Simulation summary

BaPt(CN)4 in C2/m was studied in DFT-HSE06, where its computed band-gap energy equals 4.98 eV. Within HSE06 with spin-orbit coupling, Bi2Ge2TeSe4 in P-3m1 is found to have a computed band-gap energy of 0.54 eV. Sr2CaSnSe4 in Cm (start: r²SCAN) was studied in GW (G₀W₀@r2SCAN), where its computed band-gap energy equals 1.51 eV. AgAuS in Fddd was studied in DFT-HSE06, where its computed band-gap energy equals 0.80 eV. Within DD-r2SCANH, zabuyelite (Li2CO3) in C2/c is found to have a computed band-gap energy of 10.40 eV. In experiments on it, the optical gap is 7.5 eV (roughly, between 7.1 and 7.6 eV by the onset's assumed shape, at 295 K, by reflection electron energy loss spectroscopy). Na2H(BH4) in Pmc21 was studied in DFT (LDA), where its computed band-gap energy equals 4.20 eV. Sr7Ni2O12 in R32 was studied in DFT-HSE06, where its computed band-gap energy equals 0.00 eV. Within r2SCANh, Mg5CdS6 in P3m1 is found to have a computed band-gap energy of 3.58 eV. Within DFT-HSE06, LuBiF6 in Fm-3m is found to have a computed band-gap energy of 6.78 eV. Within r2SCAN+rVV10, VOCl2 in Imm2 is found to have a computed band-gap energy of 1.55 eV. BNI in P21/c was studied in DFT-HSE06, where its computed band-gap energy equals 1.43 eV. Within r2SCAN+U, Ag5Mn4O10 in P1 is found to have a computed band-gap energy of 0.30 eV. Within DFT-r2SCAN, Hg4S3 in Pm-3n is found to have a computed band-gap energy of 1.13 eV. Within DFT-HSE06, Na6O(SO3)(SO4) in R3m is found to have a computed band-gap energy of 5.04 eV. Within r2SCAN+rVV10, KMo3Te3F in P63/m is found to have a computed band-gap energy of 0.00 eV. Within DFT-HSE06, LiLaS2 in Pna21 is found to have a computed band-gap energy of 3.06 eV. Within DFT-HSE06, Cs2PbSn in Pmmn is found to have a computed band-gap energy of 1.39 eV. Rb3MnFeSe4 in Cmm2 was studied in DFT-HSE06, where its computed band-gap energy equals 2.07 eV. Sr2P2Se6 in P21/c was studied in DFT-HSE06, where its computed band-gap energy equals 3.18 eV. RbIrS2 in R-3m was studied in DFT-PBE, where its computed band-gap energy equals 1.14 eV. Within r2SCAN+U, La2CoCrO6 in R-3 is found to have a computed band-gap energy of 1.65 eV. CsTaF6 in R-3 was studied in GW (G₀W₀@r2SCAN), where its computed band-gap energy equals 11.26 eV. Within DFT-HSE06, Mg2SCl2 in P-3m1 is found to have a computed band-gap energy of 5.13 eV. ThICl3 in I212121 was studied in r2SCAN+rVV10, where its computed band-gap energy equals 3.05 eV. VOICl6 in P-1 was studied in r2SCAN+D4, where its computed band-gap energy equals 1.45 eV. Within GW (G₀W₀@r2SCAN), Sc2S3 in Fddd (start: r²SCAN) is found to have a computed band-gap energy of 2.50 eV. In the lab, Sc2S3 (Fddd) shows a band gap of 2.8 eV. Within DFT-r2SCAN, Fe3NiRhIr3 in R3m is found to have a computed band-gap energy of 0.00 eV. Within DFT-HSE06, double perovskite Sr2CuTeO6 is found to have a computed band-gap energy of 3.53 eV. K2S2O7 in Cm was studied in DFT-PBE, where its computed band-gap energy equals 4.98 eV. Within DFT-HSE06, Cs2HgPt2Se4 in Fmmm is found to have a computed band-gap energy of 1.16 eV. Si3ON3H in Cc was studied in DD-r2SCANH, where its computed band-gap energy equals 8.78 eV. K3SeS2 in Immm was studied in DFT-HSE06, where its computed band-gap energy equals 2.35 eV.